Computed values

Within HSE, Na3AgF3Br (Pm-3m) is found to have a Poisson's ratio νH in the Hill approximation of 0.290, a polycrystalline longitudinal elastic wave velocity vl of 3.989 km s⁻¹, a polycrystalline shear wave velocity of 2.170 km s⁻¹ and a Debye temperature from elastic wave velocities of 277.3 K.

Sc3GaO (Pmmm) was studied in GGA-PBEsol, where its Poisson's ratio νH in the Hill approximation equals 0.314, its polycrystalline longitudinal elastic wave velocity vl equals 5.894 km s⁻¹, its polycrystalline shear wave velocity equals 3.070 km s⁻¹ and its Debye temperature from elastic wave velocities equals 403.0 K.

ZnTaPt2 (Pmm2) was studied in GGA-PBEsol, where its Poisson's ratio νH in the Hill approximation equals 0.358, its polycrystalline longitudinal elastic wave velocity vl equals 4.310 km s⁻¹, its polycrystalline shear wave velocity equals 2.026 km s⁻¹ and its Debye temperature from elastic wave velocities equals 273.6 K.

Within LDA, B2 caesium iodide (under 1 GPa) is found to have a Poisson's ratio νH in the Hill approximation of 0.266, a polycrystalline longitudinal elastic wave velocity vl of 2.692 km s⁻¹, a polycrystalline shear wave velocity of 1.521 km s⁻¹ and a Debye temperature from elastic wave velocities of 146.4 K. Experimentally, CsI (CsCl structure, Pm-3m) at ambient pressure has a transverse speed of sound of 1.267 km/s (polycrystal, derived from elastic constants and density, VRH average). Experimentally, CsI (CsCl type, Pm-3m) at ambient pressure has a longitudinal speed of sound of 2.225 km/s (286 K, Hill average of single-crystal elastic constants, ultrasonic pulse). Experimentally, CsI (Pm-3m) at ambient pressure has a Debye temperature of 125.6 K (from elastic constants, elastic constants at 4.2 K). Experimentally, CsI (cubic, Pm-3m) at ambient pressure has a Poisson's ratio of 0.27 (293 K, polycrystal average from single-crystal data).

La2CuZnSi2 (P-6m2) was studied in GGA-PBEsol, where its Poisson's ratio νH in the Hill approximation equals 0.268, its polycrystalline longitudinal elastic wave velocity vl equals 4.932 km s⁻¹, its polycrystalline shear wave velocity equals 2.779 km s⁻¹ and its Debye temperature from elastic wave velocities equals 332.2 K.

Within GGA-PBEsol, Zr6GaSi (Pm-3) is found to have a Poisson's ratio νH in the Hill approximation of 0.312, a polycrystalline longitudinal elastic wave velocity vl of 5.142 km s⁻¹, a polycrystalline shear wave velocity of 2.688 km s⁻¹ and a Debye temperature from elastic wave velocities of 331.2 K.

Within GGA-PBEsol, Au2AgAl (Cmmm) is found to have a Poisson's ratio νH in the Hill approximation of 0.418, a polycrystalline longitudinal elastic wave velocity vl of 3.632 km s⁻¹, a polycrystalline shear wave velocity of 1.365 km s⁻¹ and a Debye temperature from elastic wave velocities of 181.4 K.

Sr4Mn4Sn3Ge (I4mm) was studied in GGA-PBEsol (remark: not the ground state), where its Poisson's ratio νH in the Hill approximation equals 0.258, its polycrystalline longitudinal elastic wave velocity vl equals 3.663 km s⁻¹, its polycrystalline shear wave velocity equals 2.091 km s⁻¹ and its Debye temperature from elastic wave velocities equals 235.1 K.